According to r2SCAN, columbite Nb2MgO6 (r2SCAN-D4 optimized structure) (remark: of the electrons alone, at long wavelengths) has a refr. index of 2.14 and an optical anisotropy Δn of 0.201.
According to PBE+U, rock-salt NiO (remark: of the electrons alone, at long wavelengths) has a refr. index of 2.36 and an optical anisotropy Δn of 0.000. In the lab, it shows a refractive index of 2.33 (298 K, in the visible) and a size of the birefringence of 0.003 (at 590 nm, thin layer, single antiferromagnetic domain below Néel temperature, optic axis [111], approximate).
According to r²SCAN with independent particles and G0W0's gap, at long wavelengths, cubic SrF2 (Fm-3m) (geometry: r2SCAN) has a refr. index of 1.42 and an optical anisotropy Δn of 0.000. In experiments on it, the refractive index is 1.442 (C1, at 589 nm).
At the HSE06+D3 level, layered perovskite Ti2La2O7 (P21) (remark: of the electrons alone, at long wavelengths) shows a refr. index of 2.19 and an optical anisotropy Δn of 0.0885.
According to PBEsol, NaCl-type LiH (remark: of the electrons alone, at long wavelengths) has a refr. index of 2.17 and an optical anisotropy Δn of 0.000. Experimentally, LiH (Fm-3m) has a refractive index of 1.9847 (at 589.2 nm, 298 K, prism refraction).
At the r2SCAN level, Ta2Ca2O7 (C2) (structure relaxed with r2SCAN+rVV10) (remark: of the electrons alone, at long wavelengths) shows a refr. index of 2.08 and an optical anisotropy Δn of 0.0115.
At the B3LYP level, columbite Nb2CoO6 (remark: of the electrons alone, at long wavelengths) shows a refr. index of 2.22 and an optical anisotropy Δn of 0.124.
According to r²SCAN with independent particles and HSE06's gap, at 589 nm, beta-MoAg2O4 (geometry: r2SCAN) has a refr. index of 2.27 and an optical anisotropy Δn of 0.000.
According to r²SCAN0, rock-salt RbBr (remark: of the electrons alone, at long wavelengths) has a refr. index of 1.53 and an optical anisotropy Δn of 0.000. When it is measured, the refractive index is 1.532 (at 2000 nm).
According to PBEsol, zinc-blende GaP (F-43m) (remark: of the electrons alone, at long wavelengths) has a refr. index of 3.26 and an optical anisotropy Δn of 0.000. In the lab, it shows a refractive index of 3.02.
According to r²SCAN with independent particles and G0W0's gap, at long wavelengths, wurtzite GaN (P63mc) (geometry: r2SCAN) has a refr. index of 2.19 and an optical anisotropy Δn of 0.0247. Experimentally, it has a refractive index of 2.33 (wurtzite, visible range).
According to PBEsol+U, perovskite KCoF3 (Pm-3m) (remark: of the electrons alone, at long wavelengths, on the crystal relaxed again in that) has a refr. index of 1.59 and an optical anisotropy Δn of 0.00217. Experimentally, it has a refractive index of 1.475 (at 589 nm).
At the revPBE level, Ga2CaO4 (Pna21) (remark: of the electrons alone, at long wavelengths) shows a refr. index of 1.87 and an optical anisotropy Δn of 0.0464. Experiment gives Ga2CaO4 (phase not stated) a refractive index of 1.751 (at 589 nm, least principal value).
At the revPBE level, rock-salt SrS (Fm-3m) (remark: of the electrons alone, at long wavelengths) shows a refr. index of 2.12 and an optical anisotropy Δn of 0.000. Measurements on it find a refractive index of 2.11 (at 590 nm).
At the PBEsol level, KClO4 (Pnma) (remark: of the electrons alone, at long wavelengths) shows a refr. index of 1.50 and an optical anisotropy Δn of 0.00411. Experimentally, it has a refractive index of 1.4737 (orthorhombic, anisotropic crystal).
According to PBEsol+U, CuBaB2O5 (C2) (remark: of the electrons alone, at long wavelengths, on the crystal relaxed again in that) has a refr. index of 1.80 and an optical anisotropy Δn of 0.209.
At the PBEsol+U level, FePb4Sb6S14 (P21/c) (at the r2SCAN-D3 optimized geometry) (remark: D3 may have made this false; on the structure from r²SCAN+D3, of the electrons alone, at long wavelengths) shows a refr. index of 3.57 and an optical anisotropy Δn of 0.443.
According to RPBE, rock-salt CaSe (Fm-3m) (remark: of the electrons alone, at long wavelengths) has a refr. index of 2.33 and an optical anisotropy Δn of 0.000. Measurements on it find a refractive index of 2.274 (B1, at 589 nm).
According to BLYP, Na2MoO4 (Fd-3m) (remark: of the electrons alone, at long wavelengths) has a refr. index of 1.68 and an optical anisotropy Δn of 0.000. Measurements on it find a refractive index of 1.714.
At the PBEsol+U level, Ga2CoO4 (Imma) (lattice parameters and atomic positions from r2SCAN+U) (remark: on the structure from r²SCAN+U, of the electrons alone, at long wavelengths) shows a refr. index of 2.16 and an optical anisotropy Δn of 0.0299. Experimentally, Ga2CoO4 (spinel, Fd-3m) has a refractive index of 2.212 (single crystal, at 300 nm, ellipsometry).
According to PBE, β-Mo2Bi2O9 (remark: of the electrons alone, at long wavelengths) has a refr. index of 2.28 and an optical anisotropy Δn of 0.0420.
At the r²SCAN with independent particles and r²SCAN's gap, at 589 nm level, thenardite (Na2SO4) (Fddd) (geometry: r2SCAN) shows a refr. index of 1.56 and an optical anisotropy Δn of 0.0139. Experiment gives it a refractive index of 1.476 (thenardite, at 589 nm) and a size of the birefringence of 0.013 (thenardite).
According to HSEsol, AlSb (F-43m) (remark: of the electrons alone, at long wavelengths) has a refr. index of 3.16 and an optical anisotropy Δn of 0.000. In the lab, it shows a refractive index of 3.445 (at the band-gap energy).
According to HSE06, gahnite (Al2ZnO4) (remark: of the electrons alone, at long wavelengths) has a refr. index of 1.77 and an optical anisotropy Δn of 0.000. When it is measured, the refractive index is 1.805 (gahnite (spinel), at 589 nm, natural mineral).